Computed values

Si-III / EDIP (force field) (remark: without LO-TO splitting) / maximum zone-center phonon frequency (no LO-TO splitting) 557 cm⁻¹ [experimental value: Si (diamond cubic, Fd-3m): highest zone-centre phonon 520 cm⁻¹ (single crystal, micro-Raman)]
FeSe, sheet, +1% biaxial strain in its plane / DFT (LDA) (remark: doubtful; without LO-TO splitting) / maximum zone-center phonon frequency (no LO-TO splitting) 352 cm⁻¹
sodium hydride (NaH) in No. 225 / DFT-r2SCAN (remark: without LO-TO splitting) / maximum zone-center phonon frequency (no LO-TO splitting) 542 cm⁻¹ [experimental value: highest zone-centre phonon 500.3 cm⁻¹ (powder, zone-centre TO phonon)]
Co7Sn4 intermetallic in No. 187 / PET-OMat-S (machine-learned potential) (remark: without LO-TO splitting) / maximum zone-center phonon frequency (no LO-TO splitting) 262 cm⁻¹
SnGeS2 in No. 31 / DFT (LDA) (remark: without LO-TO splitting) / maximum zone-center phonon frequency (no LO-TO splitting) 303 cm⁻¹
magnesium cadmium telluride (MgCdTe2) in No. 115 / DFT-PBE (remark: without LO-TO splitting) / maximum zone-center phonon frequency (no LO-TO splitting) 246 cm⁻¹
zinc blende BP, -3% uniaxial strain along [110], other dimensions held / DFT-PBE (remark: without LO-TO splitting) / maximum zone-center phonon frequency (no LO-TO splitting) 839 cm⁻¹ [experimental value: unstrained BP (zinc blende, F-43m): highest zone-centre phonon 794 cm⁻¹ (300 K, Raman scattering)]
gold scandium selenide (AuScSe2) in No. 156, +1.2% biaxial strain in the (11-20) plane / DFT-PBEsol (remark: without LO-TO splitting) / maximum zone-center phonon frequency (no LO-TO splitting) 277 cm⁻¹
NiRu2 in P-3m1 / SevenNet-0 (machine-learned potential) (remark: without LO-TO splitting) / maximum zone-center phonon frequency (no LO-TO splitting) 257 cm⁻¹
Ga2TeSe, two-dimensional crystal / DFT-PBE (remark: without LO-TO splitting) / maximum zone-center phonon frequency (no LO-TO splitting) 284 cm⁻¹
Fe2MnPt3Ni2 intermetallic in No. 47 / MACE-MPA-0 (machine-learned potential) (remark: without LO-TO splitting) / maximum zone-center phonon frequency (no LO-TO splitting) 234 cm⁻¹
copper nickel oxide (Cu5NiO8) in No. 166 / MACE-MPA-0 (machine-learned potential) (remark: without LO-TO splitting) / maximum zone-center phonon frequency (no LO-TO splitting) 537 cm⁻¹
potassium palladium chloride (K2PdCl4) in No. 123, -0.75% biaxial strain in the (001) plane / PET-OMAD-S+D3(BJ) (machine-learned potential) (remark: without LO-TO splitting) / maximum zone-center phonon frequency (no LO-TO splitting) 338 cm⁻¹ [experimental value: unstrained K2PdCl4 (P4/mmm): highest zone-centre phonon 336 cm⁻¹ (vibrational spectroscopy)]
InAlAsSb in No. 156, +1.5% biaxial strain in the (10-10) plane, other dimensions held / DFT (LDA) (remark: without LO-TO splitting) / maximum zone-center phonon frequency (no LO-TO splitting) 334 cm⁻¹
rock salt KCl in No. 225, at 4 GPa / MACE-MPA-0 (machine-learned potential) (remark: without LO-TO splitting) / maximum zone-center phonon frequency (no LO-TO splitting) 180 cm⁻¹ [experimental value: KCl (Fm-3m) at ambient pressure: highest zone-centre phonon 145.4 cm⁻¹]
rock salt HfC, at 5 GPa / MACE-MPA-0 (machine-learned potential) (remark: without LO-TO splitting) / maximum zone-center phonon frequency (no LO-TO splitting) 405 cm⁻¹
Lu4PN3 in No. 221 / DFT-PBEsol (remark: without LO-TO splitting) / maximum zone-center phonon frequency (no LO-TO splitting) 444 cm⁻¹
GeSiO4 in No. 65, on the lattice of SnSiO4 / rigid-ion Morse (force field) (remark: without LO-TO splitting) / maximum zone-center phonon frequency (no LO-TO splitting) 845 cm⁻¹
strontium tin oxide (SrSnO3) in No. 74, -3% biaxial strain in the (001) plane / rigid-ion Morse (force field) (remark: without LO-TO splitting) / maximum zone-center phonon frequency (no LO-TO splitting) 906 cm⁻¹
gallium aluminum arsenide (Ga5AlAs6) in No. 146 / DFT-PBE (remark: without LO-TO splitting) / maximum zone-center phonon frequency (no LO-TO splitting) 335 cm⁻¹
TiIn intermetallic in No. 123 / PET-OMat-S (machine-learned potential) (remark: without LO-TO splitting) / maximum zone-center phonon frequency (no LO-TO splitting) 228 cm⁻¹
ruthenium nickel silicide (RuNi3Si4) in No. 146 / PET-OMat-S (machine-learned potential) (remark: without LO-TO splitting) / maximum zone-center phonon frequency (no LO-TO splitting) 407 cm⁻¹
sodium gold selenide (NaAuSe) in No. 67 / SevenNet-l3i5 (machine-learned potential) (remark: without LO-TO splitting) / maximum zone-center phonon frequency (no LO-TO splitting) 258 cm⁻¹
AlB2-type TaB2 in P6/mmm / DFT-r2SCAN (remark: without LO-TO splitting) / maximum zone-center phonon frequency (no LO-TO splitting) 818 cm⁻¹